With optB88-vdW, we obtain for TiPd₂Cu in I4/mmm, #139 a formation energy of -0.53 eV per atom. With SOGGA, we obtain for Sc₂SbSe in R-3m, #166 (remark: without LO-TO splitting) a highest zone-center phonon of 251 cm⁻¹. Calculations on NiAs-type titanium(II) sulfide (uniaxial [1-100] strain of -2.4%) with HSE06 yield a density of states within about 0.2 eV of the Fermi level of 0.282 states/eV per atom, a mean Fermi velocity of 3.586 10⁵ m/s, an energy relative to the unstrained cell of 3.200 meV/atom and a uniaxial stress, positive in tension of -4.057 GPa. With GFN1-xTB (tight binding), we obtain for BeCu₂Br₄ in I-42m, #121 a lowest optical phonon at the zone centre (negative if imaginary) of 54.57 cm⁻¹. Calculations on ordered In₀.₂₅Al₀.₇₅P₀.₇₅Sb₀.₂₅ in P3m1, #156 with r2SCAN yield a theoretical smallest direct gap of 0.785 eV. With r2SCAN, we obtain for ordered Mg₀.₅Zn₀.₅Se in R3m, #160 ((0001) plane strained biaxially by -1.5%) a mean lattice thermal conductivity at 300 K of 13.91 W/(m K), a lattice thermal conductivity across the c axis at 300 K of 14.66 W/(m K), a lattice thermal conductivity along the c axis at 300 K of 12.41 W/(m K) and a mean lattice thermal conductivity at 300 K with a single isotope of each element of 14.82 W/(m K). Calculations on NaBiO2 in C2/c with r2SCAN yield a lowest optical phonon at the zone centre (negative if imaginary) of 75.73 cm⁻¹. With SCAN, we obtain for LaMoN₃ in Ama2, #40 (lattice fixed to that of YMoN₃) a theoretical band gap of 1.38 eV. With PET-OMat-S (machine-learned potential), we obtain for NiCd2Zn3O6 in R3 a shear modulus (Hill average) of 23.64 GPa, a Young's modulus (Hill average) of 66.12 GPa, an elastic constant C11 of 147.7 GPa, an elastic constant C12 of 83.93 GPa, an elastic constant C13 of 84.32 GPa and an elastic constant C33 of 178.8 GPa. Calculations on Hf₂GeS₄Se₂ in Cm, #8 (uniaxial [010] strain of -0.5%) with r2SCAN+D3(BJ) yield a lowest optical phonon at the zone centre (negative if imaginary) of 57.57 cm⁻¹. Experiment gives unstrained V3Sn (Pm-3n) a volume of 15.23 Å³/atom (diffraction). With r2SCAN+SOC, we obtain for A15 V₃Sn in Pm-3n, #223 ((001) plane strained biaxially by +1%) a volume of 15.2 Å³ per atom. Calculations on Y₂AsO₂ in I4/mmm, #139 with HSE12s yield a theoretical band gap of 0.00 eV.